| compound | space group | system | functional | result | measured |
|---|---|---|---|---|---|
| CrVB4 | #47 | - | r²SCAN+rVV10 | N(E) within ~0.4 eV of E_F 0.358 states/eV per atom; spin polarization around the Fermi energy 4.88 %; largest single-site spin moment (m_max) 1.963 μ_B; E_mix (ref. VB2 and CrB2, both P6/mmm) 1.136 meV atom⁻¹ | - |
| CsK2Au3Bi2 | R-3m | - | SevenNet-l3i5 (machine-learned potential) | bulk modulus B 12 GPa | - |
| GaZnHf4N2 | #187 | - | SOGGA11 | N(E) within ~0.2 eV of E_F 0.333 states/eV per atom | - |
| Bi2GeO5 | #36 | +2% (001) biaxial strain | GGA-PBEsol | atomic volume 14.9 Å3/atom | unstrained Bi2GeO5 (Cmc21): volume = 14.46 Å³/atom (diffraction) |